Simulation summary

At the PBEsol level, Ge5Sn in I-4m2 (-0.75% [001] uniaxial strain) shows a density of states N(E) averaged over approximately EF ± 0.2 eV of 0.044 states/eV per atom, an energy relative to the unstrained structure of 0.346 meV per atom and an applied uniaxial stress (σ > 0 for tension) of -0.562 GPa. According to PBEsol, InVSe4 in P21/c has an enthalpy of formation of -0.44 eV/atom. According to PBEsol, Cd6S3Se2Te in Cm (-0.5% [001] uniaxial strain) has a volume per atom of 27.3 Å3/atom. According to TPSS, Fe3Ni5 in Pmm2 has a net magnetization of 1.39 Bohr magnetons per atom. According to PBEsol, CaPbSn2O6 in P4mm has a ρ of 7.134 g/cm3, a mean nearest-neighbour distance of 2.120 Å, a lattice parameter a of 4.047 Å, a lattice constant c of 8.255 Å and an average of the 5 shortest interatomic distances from the Sn site of 2.032 Å. At the PBEsol level, Zn5S2Se2Te in I-4m2 (+2% uniaxial strain along [001]) (remark: doubtful) shows a static dielectric constant κ of 10.5. According to PBE, an atomically thin sheet of In6Se5S (remark: doubtful) has an ionization potential of 6.00 eV. At the r²SCAN level, CdO in P63mc (remark: doubtful: so small a gap may close between the k-points) shows a calculated Eg of 0.09 eV. Measurements on CdO (Fm-3m) find an optical gap of 2.2 eV. According to EAM (force field), D022 TaAl3 in I4/mmm (-1% uniaxial strain along [110]) has an energy relative to the unstrained structure of 0.762 meV per atom and an applied uniaxial stress (σ > 0 for tension) of -1.486 GPa. According to PBEsol, Mg2CdAsP in Pmm2 (-3.6% uniaxial strain along [010]) has a volume per atom of 20.0 Å3/atom. According to PBE, cubic BaF2 in Fm-3m (+1.6% uniaxial strain along [111]) (remark: doubtful) has a volume per atom of 20.4 Å3/atom. As measured, unstrained BaF2 (Fm-3m) has a volume of 19.86 Å³/atom (diffraction). At the PBE level, TaNb5Mo6Al4 in C2 shows a volume per atom of 16.4 Å3/atom. According to optB86b-vdW, fluorite-type AuGa2 has a compression modulus of 76 GPa. According to PBEsol, SnGeSeTe in Pmm2 ((001) biaxial strain, ε = +1.5%) has an energy relative to the unstrained structure of 3.669 meV per atom and a mean biaxial stress (tension positive) of 1.476 GPa. At the PBE level, NiAs-type CrSb (+2% [11-20] uniaxial strain) shows a calculated Eg of 0.00 eV. In experiments on unstrained CrSb (P63/mmc), the band gap is 0 eV (a metal, no gap). According to PBE, TaWMo2 in P2/m has a density of states N(E) averaged over approximately EF ± 0.2 eV of 0.413 states/eV per atom, a mean Fermi velocity ⟨vF⟩ of 7.330 10⁵ m/s, a polarization-averaged intraband plasma energy of 6.691 eV and a ρ × λ (directional average) of 9.784 10⁻¹⁶ Ω m². At the PBE+D3(BJ) level, Bi2Sb2SeTe5 in R3m ((0001) biaxial strain, ε = -2.25%) shows a volume per atom of 30.9 Å3/atom. According to PET-MAD-S 1.6 (machine-learned potential), TiTaVSi6 in P2 (biaxially strained by +2% in the (100) plane, cell otherwise fixed) has an energy relative to the unstrained structure of 13.57 meV per atom and a mean biaxial stress (tension positive) of 7.647 GPa. At the SevenNet-0 (machine-learned potential) level, Ge2ZrHfO6 in P4/mmm (remark: without LO-TO splitting) shows a maximum zone-center phonon frequency (no LO-TO splitting) of 803 cm⁻¹. According to SevenNet-l3i5 (machine-learned potential), ScTaS2 in P-3m1 ((11-20) biaxial strain, ε = +4.5%) has a volume per atom of 17.4 Å3/atom. At the GFN1-xTB (tight binding) level, α-Si3N4 ((11-20) biaxial strain, ε = -1.5%) shows an energy relative to the unstrained structure of 5.574 meV per atom and a mean biaxial stress (tension positive) of -5.271 GPa. According to LDA, Al2Ru in Fm-3m has a density of states N(E) averaged over approximately EF ± 0.2 eV of 0.397 states/eV per atom and a mean Fermi velocity ⟨vF⟩ of 7.840 10⁵ m/s. According to PBE, SrZnVO4 in I4mm has a volume per atom of 12.6 Å3/atom. At the r2SCAN+SOC level, SnGePb3 in Cm (remark: doubtful: it includes the strain energy of another functional's geometry) shows an enthalpy of formation of 0.18 eV/atom. At the PBE level, MnFe7B4 in Amm2 (at 2.5 GPa) shows a lattice parameter a of 4.195 Å, a cell length b of 7.138 Å, a lattice constant c of 7.105 Å, a ρ of 7.636 g/cm3, a mean nearest-neighbour distance of 2.123 Å and an average of the 15 shortest interatomic distances from the Mn site of 2.473 Å. According to PBEsol, an atomically thin sheet of CuTe2I has a mean nearest-neighbour distance of 2.538 Å, a z_max − z_min of the atomic positions of 3.371 Å, a lattice parameter a of 5.210 Å, a cell length b of 8.322 Å and an average of the 2 shortest interatomic distances from the I site of 2.598 Å. According to r²SCAN, an atomically thin sheet of WSSe (remark: doubtful) has an electron affinity χ of 3.50 eV. According to MACE-MPA-0 (machine-learned potential), Ba3Sn2Te7 in I4/mmm (under 2 GPa pressure) has a volume per atom of 36.3 Å3/atom. According to optB88-vdW, SrPbPI in R3m has a volume per atom of 34.3 Å3/atom. According to PBE, ordered Sn0.5Si0.5O2 in Cc (-0.5% [100] uniaxial strain) has a lattice parameter a of 12.19 Å, a cell length b of 9.028 Å, a lattice constant c of 5.120 Å, a ρ of 2.714 g/cm3, a mean nearest-neighbour distance of 1.739 Å and a distance from silicon to the closest atom in its first coordination shell of 1.624 Å. According to HSE06@PBE, MgZn5O6 in P31m has a calculated Eg of 2.86 eV. According to revPBE, ordered Ga0.5In0.5Sb in P3m1 (remark: without LO-TO splitting) has a maximum zone-center phonon frequency (no LO-TO splitting) of 196 cm⁻¹.